Calculated properties

formula; symmetry; system; method; remark; result; expt.
IrRuScZr; F4̄3m, #216; Nb replacing Sc, on 1 of 8 sublattice sites; DFT (r2SCAN); -; "length of lattice vector a 6.474 Å; avg. dopant–NN distance (8 neighbors) 2.758 Å; relative variation of the volume per atom -0.218 %"; -
CoCu₂Pt₂; R3̄m, #166; -; MACE-MPA-0 (machine-learned potential); -; bulk modulus K 200 GPa; -
BaMg₃(110) surface; Fm3̄m, #225; slab thickness = 22.0 Å; r2SCAN+SOC; -; electron work function 2.6 eV; -
Ca₃Ir₄Sn₄(001) surface; I4̄3m, #217; slab thickness = 8.0 Å; hybrid DFT (HSE06); doubtful: it includes the strain energy of another functional's geometry; surface energy per unit area 1.4 J/m²; -
orthorhombic copper germanium selenide; Imm2, #44; S replacing Se (next to 3 Cu and 1 Ge), on 1 of 15 sublattice sites; hybrid DFT (HSE06); doubtful: it includes the strain energy of another functional's geometry; substitution energy E_sub -0.2 eV; -
Si2GeSn; Fmm2; Co substituting for Si, 1 in 16; r2SCAN+rVV10; doubtful; substitution energy E_sub 1.3 eV; -
GaScTa; P4/nmm, #129; Si replacing Ga, on 1 of 8 sublattice sites; DFT (PBEsol); -; substitution energy E_sub -0.7 eV; -
Pd3AuSn2Sb6; R-3; neutral Sb-on-Sn antisite, 24-atom cell; DFT (r2SCAN); -; "mean outward relaxation of the nearest neighbours around the defect -0.011 Å; greatest distance moved by any host atom 0.021 Å"; -
AgInZr₂; I4/mmm, #139; -; r2SCAN+rVV10; -; density of states within about 0.4 eV of the Fermi energy 0.899 states/eV per atom; -
FeNiSnO4; Imma; Cu substituting for Fe, 1 in 4; DFT (PBEsol); -; substitution energy E_sub 0.0 eV; -
Al₃Cu₂Ir₂Ni; Cmm2, #35; neutral Cu monovacancy, vs. pure elements, 32 atoms/cell; SevenNet-l3i5 (machine-learned potential); -; ΔE_f 0.9 eV; -
AlHNaP; Cmc2₁, #36; -; DFT (PBEsol); -; hole eff. mass (directional harmonic avg.) 0.746 mₑ; -
Ta8Au; I4/mmm; (001) surface, 6.8 Å film; DFT (r2SCAN); -; electron work function 4.1 eV; -
Al₄La; Immm, #71; Y replacing La, on 1 of 5 sublattice sites; DFT (r2SCAN); -; density of states within about 0.4 eV of the Fermi energy 0.463 states/eV per atom; -
Ag₄AlAu₄; Cm, #8; -; DFT (PBEsol); -; density of states within about 0.4 eV of the Fermi energy 0.297 states/eV per atom; -
LaSeCl; Pnma; -; hybrid DFT (HSE06); -; "length of lattice vector a 7.627 Å; lattice parameter b 4.352 Å; c 9.119 Å; density 5.559 g/cm3; mean nearest-neighbour distance 2.981 Å; minimum interatomic distance 2.930 Å"; a = 7.606, b = 4.335, c = 9.101 Å (on the paper's own axes)
Pd₃V(0001) surface; P6₃/mmc, #194; slab thickness = 8.8 Å; DFT (r2SCAN); -; magnetization M 0.4 μB per atom; -
AgZn; Fd3̄m, #227; -; DFT (LDA); -; volume per atom 15 Å³ per atom; AgZn (Pm-3m): volume 15.72 Å³/atom (diffraction)
CFeGaLa₂; P4/mmm, #123; -; hybrid DFT (HSE06); doubtful; "VRH shear modulus G 41.03 GPa; polycrystalline Young's modulus (Hill) 103.8 GPa; single-crystal elastic constant C11 145.8 GPa; single-crystal elastic constant C12 31.81 GPa; single-crystal elastic constant C13 37.47 GPa; single-crystal elastic constant C33 160.3 GPa"; -
AlS₃Y₄; Cmmm, #65; neutral Y monovacancy (next to 2 Al and 4 S), vs. pure elements, 32 atoms/cell; hybrid DFT (HSE06); doubtful: it includes the strain energy of another functional's geometry; ΔE_f 2.4 eV; -
Al₂CS; I4̄2d, #122; -; DFT (r2SCAN); -; volume per atom 15 Å³ per atom; -
CuGaZr(110) surface; F4̄3m, #216; slab thickness = 12.5 Å; MS-B86bl; -; electron work function 3.7 eV; -
MgMnIn4Se8; R3m; Bi substituting for Se (next to 3 In and 1 Mg), 1 in 16; hybrid DFT (HSE06); not the ground state; "net spin magnetic moment per cell 9.232 μ_B; maximum atom-resolved spin moment 4.609 μ_B"; -
BiLuO₃(112̄0) surface; R3c, #161; slab thickness = 11.8 Å; PET-MAD-S 1.6+D3(BJ) (machine-learned potential); -; surface energy per unit area 1.3 J/m²; -